Simulation summary

Q: What does HISS give for Hg3ZnSe4 (space group I-42m)?
A: The computed band gap is 0.7 eV.

Task: estimate the HSE06 result for hexagonal Al$_4$SiC$_4$ (+1.5% equibiaxial strain in (0001), other strain components zero).
Answer: computed band gap 1.9 eV
Experiment gives unstrained Al4SiC4 (hexagonal, P63mc) a band gap of 2.4 eV (single crystal, UV-Vis-NIR transmittance).

Q: What does HSEsol give for In$_5$P$_3$Sb$_2$ (space group I-4m2, #119)?
A: The computed band gap is 0.4 eV.

Task: estimate the HSE06 result for ZrTl$_2$Cl$_4$IBr (space group Cm, #8) (+4.5% equibiaxial strain in (001), other strain components zero).
Answer: computed band gap 3.5 eV

Task: estimate the HSE06 result for hexagonal CoMnGe (+1.6% equibiaxial strain in (10-10)).
Answer: computed band gap 0.0 eV

Task: estimate the HSE06 result for Si2S3O (space group C2).
Answer: computed band gap 4.5 eV

Task: estimate the LDA result for Sn$_2$Ca (space group P-3m1, #164).
Answer: computed band gap 0.0 eV

Task: estimate the PBEsol result for ZnSnBr6 (space group R-3).
Answer: computed band gap 0.9 eV

Task: estimate the RS-DDH result for CdGa4P4S (space group R3m).
Answer: computed band gap 2.2 eV

Task: estimate the HSE06 result for SnCdPb$_2$Se$_4$ (space group R3m, #160) (-1.6% uniaxial deformation along [0001]).
Answer: computed band gap 0.6 eV

Task: estimate the DD-r²SCANH result for Sn2GeSiO8 (space group C2/m).
Answer: computed band gap 4.8 eV

Q: What does LDA give for Cu$_2$AuMg (space group I-4m2, #119)?
A: The computed band gap is 0.0 eV.

Task: estimate the HISS+SOC result for Ru$_3$W (space group Pm-3m, #221).
Answer: computed band gap 0.0 eV

Q: What does HSE03+SOC give for SrAu2Zn (space group R-3m)?
A: The computed band gap is 0.0 eV.

Q: What does PBEsol give for PbHfSi$_2$O$_8$ (space group I-4m2, #119)?
A: The computed band gap is 1.4 eV.

Q: What does HSE06 give for Zn$_3$PbSe$_3$Te (space group R3m, #160) (same cell size and shape as CdZn$_3$Se$_3$Te)?
A: The computed band gap is 1.5 eV.